Simulation summary

## trigonal lithium hexafluorotitanate (Li$_{2}$TiF$_{6}$) [P$\bar{3}$1m]
GGA-PBEsol results
calculated largest spacing between adjacent energy levels near the Fermi level: 4.752 eV
calculated E$_{LUMO}$ − E$_{HOMO}$: 4.752 eV

## monoclinic ordered Cd$_{0.4}$Zn$_{0.6}$S$_{0.2}$Se$_{0.8}$ [C2], neutral selenium vacancy (VSe) (next to 1 Cd and 3 Zn), 40-atom supercell
r²SCAN+D3(BJ) results
calculated largest spacing between adjacent energy levels near the Fermi level: 1.774 eV
calculated E$_{LUMO}$ − E$_{HOMO}$: 1.774 eV

## hexagonal BaMnCO$_{3}$F$_{2}$ [P6$_{3}$/m], substitutional nitrogen impurity at the oxygen site (NO), 1-in-18 replacement
HSE06 results
calculated largest spacing between adjacent energy levels near the Fermi level: 2.450 eV
calculated E$_{LUMO}$ − E$_{HOMO}$: 2.450 eV
cell spin magnetic moment: 29 μB
highest spin magnetic moment among all atomic sites: 4.366 μB

## orthorhombic RaPdO$_{2}$ [Cmcm], substitutional phosphorus impurity at the oxygen site (PO), 1-in-16 replacement
HSE06 results
calculated largest spacing between adjacent energy levels near the Fermi level: 1.109 eV
calculated E$_{LUMO}$ − E$_{HOMO}$: 1.109 eV
cell spin magnetic moment: 1 μB
highest spin magnetic moment among all atomic sites: 0.393 μB

## ZrTeHI, sheet
HSE06 results
calculated largest spacing between adjacent energy levels near the Fermi level: 2.332 eV
calculated E$_{LUMO}$ − E$_{HOMO}$: 2.332 eV

## Zn8SeTe7 [P3m1], neutral Te vacancy (site 2 of 7), 48-atom cell
r²SCAN0 results
calculated largest spacing between adjacent energy levels near the Fermi level: 2.504 eV
calculated E$_{LUMO}$ − E$_{HOMO}$: 2.504 eV

## triclinic CaAsSe$_{3}$ [P1]
HSE06 results
calculated largest spacing between adjacent energy levels near the Fermi level: 1.884 eV
calculated E$_{LUMO}$ − E$_{HOMO}$: 1.884 eV

## La2YLuO6 [P21/c], neutral Lu-on-Y antisite, 40-atom cell
GGA-PBEsol results
calculated largest spacing between adjacent energy levels near the Fermi level: 4.186 eV
calculated E$_{LUMO}$ − E$_{HOMO}$: 4.186 eV

## monoclinic Mg$_{8}$Si$_{8}$SeO$_{23}$ [Pm]
GGA-PBEsol results
remark: doubtful: the cells may differ in a second way, such as a distortion that only some of them made, so their differences needn't come from the stated change
calculated largest spacing between adjacent energy levels near the Fermi level: 3.693 eV

## rhombohedral ZrSHCl [R3m]
mBJ results
calculated largest spacing between adjacent energy levels near the Fermi level: 2.686 eV
calculated E$_{LUMO}$ − E$_{HOMO}$: 2.686 eV

## TeO3 [R-3c]
HSE06 results
calculated largest spacing between adjacent energy levels near the Fermi level: 2.868 eV
calculated E$_{LUMO}$ − E$_{HOMO}$: 2.868 eV
lab value: band gap 3.25 eV (VF3-type rhombohedral (phase I, beta-TeO3), powder)

## rhombohedral Pb$_{2}$CdSnTe$_{4}$ [R3m], neutral lead vacancy (VPb) (site 1 of 2), 32-atom supercell
r²SCAN+rVV10 results
calculated largest spacing between adjacent energy levels near the Fermi level: 0.455 eV
calculated E$_{LUMO}$ − E$_{HOMO}$: 0.000 eV